According to HSE, Nb5Pb in Cmmm, No. 65 has a V/N of 18.6 A^3/atom. At the r²SCAN level, BaZnTe2O7 in Ama2 (-2% biaxial strain in the (001) plane) shows a V/N of 13.8 A^3/atom. When unstrained BaZnTe2O7 (Ama2) is measured, the volume is 14.12 Å³/atom (296 K, diffraction). At the CHGNet 0.3.0 (machine-learned potential) level, B20 PtAl in P213 (-0.8% biaxial strain in the (111) plane) shows a V/N of 14.9 A^3/atom. At the r2SCAN-L level, RhAsTe in Pmn2_1, No. 31 shows a V/N of 20.9 A^3/atom.